{"formula": "triclinic Ni3IrAs3Se5(1 0 0) slab", "sg": "P1, no. 1", "xc": "r2SCAN", "specific surface energy [J/m^2]": 0.55}
{"formula": "triclinic La5Y3O12(1 0 3) slab", "sg": "P1, no. 1", "xc": "r2SCAN", "specific surface energy [J/m^2]": 1.02}
{"formula": "rhombohedral Sb2Se3", "xc": "r2SCAN+D4", "net magnetic moment μ [μB/atom]": 0.00}
{"formula": "La4MgSi4", "sg": "Pnma", "xc": "r2SCAN", "ρ [g/cm^3]": 4.91, "E_hull (compound itself excluded from the hull) [meV/atom]": 197, "cohesion energy [eV atom⁻¹]": 4.58, "total density of states (TDOS) at EF [per eV per atom]": 0.52}
{"formula": "ScIr6Cu", "sg": "Fm-3m", "xc": "r2SCAN", "formation enthalpy [eV atom⁻¹]": -0.18}
{"formula": "Cd4ZnBe3S8", "sg": "P-4", "xc": "r2SCAN+rVV10", "formation enthalpy [eV atom⁻¹]": -0.95}
{"formula": "Rb2Pd3S4", "sg": "Fmmm", "xc": "HSE06", "calculated band-gap energy [eV]": 2.20}
{"formula": "cubic Ni2MnO3", "sg": "Fm-3m, no. 225", "xc": "HSE06", "remark": "the magnetic order is undecided", "net magnetic moment μ [μB/atom]": 0.50}
{"formula": "monoclinic FeOsO4", "sg": "C2/m, no. 12", "xc": "r2SCAN", "max. atomic moment [Bohr magnetons]": 3.66, "saturation magnetization [T]": 0.00, "ferromagnetic stabilization energy relative to the lowest competing magnetic order [meV per magnetic atom]": -11.6}
{"formula": "triclinic Mg5Zn14AlO(OH)20F19(1 0 -1) slab", "sg": "P1, no. 1", "xc": "r2SCAN", "specific surface energy [J/m^2]": 0.73}
{"formula": "monoclinic La12PdBi6Se5", "sg": "C2/m, no. 12", "xc": "r2SCAN+rVV10", "bulk modulus B0 [GPa]": 61}
{"formula": "orthorhombic CsZnScSe2S", "sg": "Cmcm, no. 63", "xc": "r2SCAN", "formation enthalpy [eV atom⁻¹]": -1.60}
{"formula": "monoclinic Cu2Ga2SeS3(2 0 -1) slab", "sg": "C2, no. 5", "xc": "r2SCAN", "specific surface energy [J/m^2]": 0.54}
{"formula": "tetragonal ScZrN2(0 0 1) slab", "sg": "P4/nmm, no. 129", "xc": "r2SCAN", "vacuum work function [eV]": 1.76}
{"formula": "Sc2AsSe", "sg": "R-3m", "xc": "r2SCAN", "ρ [g/cm^3]": 4.94, "E_hull (compound itself excluded from the hull) [meV/atom]": 6, "cohesion energy [eV atom⁻¹]": 5.12, "total density of states (TDOS) at EF [per eV per atom]": 0.42}
{"formula": "oxammite ((NH4)2C2O4·H2O)", "xc": "r2SCAN", "bulk modulus B0 [GPa]": 29}
{"formula": "Zn2Ga2S5", "sg": "C2", "case": "P on S's site", "xc": "r2SCAN+rVV10, against HSE06's band edges", "donor depth below Ec [eV]": 2.80, "acceptor ionization energy [eV]": 1.43, "trap depth of the deepest defect level, relative to the nearest band edge [eV]": 1.43, "acceptor PL peak energy [eV]": 1.36, "classical energy barrier to non-radiative capture at the defect [eV]": 0.78}
{"formula": "rhombohedral InHf2S4", "sg": "R-3m, no. 166", "xc": "r2SCAN", "ρ [g/cm^3]": 5.67, "cohesion energy [eV atom⁻¹]": 5.34, "total density of states (TDOS) at EF [per eV per atom]": 0.336}
{"formula": "Hf2Zr5B4N4", "sg": "P63/mmc", "xc": "r2SCAN", "formation enthalpy [eV atom⁻¹]": -1.48}
{"formula": "trigonal TaPd24Cu2Zn10Al11", "sg": "P-3m1, no. 164", "xc": "r2SCAN", "G [GPa]": 35, "Young's modulus (Y) [GPa]": 98}
{"formula": "tetragonal MgCdSi2P4", "sg": "I-4, no. 82", "xc": "r2SCAN", "ρ [g/cm^3]": 3.13, "E_hull (compound itself excluded from the hull) [meV/atom]": -2, "cohesion energy [eV atom⁻¹]": 3.62}
{"formula": "orthorhombic Sr4Ru3O10", "sg": "Cmce, no. 64", "expt.": "volume 12.87 Å³/atom (diffraction)", "xc": "r2SCAN", "atomic volume [Å^3/atom]": 12.8}
{"formula": "tetragonal ScGa6", "sg": "P4/nbm, no. 125", "xc": "r2SCAN", "atomic volume [Å^3/atom]": 18.0}
{"formula": "tetragonal Sc3Se4(1 0 0) slab", "sg": "I4/mmm, no. 139", "xc": "r2SCAN", "specific surface energy [J/m^2]": 0.42}